First-principles data

[r²SCAN+D4] CaF2 (Fm-3m, #225), under uniaxial strain of +2% in the [110] direction, other dimensions fixed: energy relative to the unstrained structure = 2.361 meV/atom, uniaxial stress (+ tensile, − compressive) = 2.781 GPa
[PET-MAD-S 1.6 (machine-learned potential)] BiCa2Br (R-3m, #166): bulk elastic modulus = 28 GPa
[r2SCAN meta-GGA] TiLi2TeO6 (Fm-3m, #225): effective mass of electrons = 0.44 m₀
[DFT-LDA] Cu2P (Fm-3m, #225) (remark: without LO-TO splitting): top zone-centre optical mode = 304 cm^-1
[r2SCAN meta-GGA] MgV2O6 (C2/m), -3.6% uniaxial strain along [100], other dimensions held (remark: doubtful: a label or description may not fit the structure that was computed; without LO-TO splitting): top zone-centre optical mode = 1019 cm^-1; vs experimental value: unstrained MgV2O6 (monoclinic brannerite-type, C2/m): highest zone-centre phonon 922 cm⁻¹ (powder, 300 K, Raman)
[MACE-MPA-0 (machine-learned potential)] ordered RhGa0.25Al0.75 (P4/mmm, #123): Voigt–Reuss–Hill shear modulus = 94.07 GPa, E_VRH = 244.1 GPa, elastic tensor component C11 = 334.5 GPa, elastic tensor component C12 = 117.6 GPa, elastic tensor component C13 = 150.2 GPa, elastic tensor component C33 = 302.7 GPa
[HSE06 hybrid DFT] stannite HgCu2GeS4, ε_biax = -1% in the (110) plane: computed bandgap energy = 1.2 eV; vs experimental value: unstrained HgCu2GeS4 (high-temperature orthorhombic, Pmn21): band gap 1.6 eV
[HSE06 hybrid DFT] CuAuMg4 (I422, #97): V/N = 19 Å³ per atom
[r2SCAN meta-GGA] GaAl2RuMn2 (I4mm, #107): formation energy = -0.4 eV/atom
[HISS+SOC] SrAgGaN (P4/nmm): near-Fermi-level density of states (DOS, window half-width ≈ 0.2 eV) = 0.221 states/eV per atom
[r2SCAN meta-GGA] ZrSrN2 (R-3m, #166): bulk elastic modulus = 162 GPa
[DFT-LDA] InLuC3N6 (R3, #146) (remark: doubtful: it includes the strain energy of another functional's geometry): mixing energy relative to Lu2C3N6 and In2C3N6 in the R32 structure = 2.932 meV/atom
[GGA-PBEsol] LaAg4In (F-43m): lowest optical-branch frequency at the BZ center (negative for an imaginary mode) = 48.15 cm^-1
[r2SCAN meta-GGA] CuAu (I41/amd, #141): phonon contribution to the basal-plane electrical resistivity at 300 K = 3.508 uOhm cm, phonon contribution to the c-axis resistivity at 300 K = 2.834 uOhm cm, λep = 0.192, mean free path of electrons at 300 K = 27.47 nm; vs experimental value: CuAu (Fm-3m): resistivity 14 μΩ cm (atomically disordered)
[r2SCAN meta-GGA] Al2CO (P-4m2, #115): unit-cell parameter a = 3.272 angstrom, unit-cell parameter c = 4.133 angstrom, crystal density = 3.075 g cm⁻³, mean nearest-neighbour distance = 1.924 angstrom, shortest center-to-vertex distance in the O coordination polyhedron = 1.959 angstrom, longest O–neighbour distance in the first coordination sphere = 1.959 angstrom; vs experimental value: Al2CO (wurtzite, P63mc): density 3.09 g/cm³ (X-ray density)
[HSE06 hybrid DFT] CoVSi (F-43m, #216): computed bandgap energy = 1.5 eV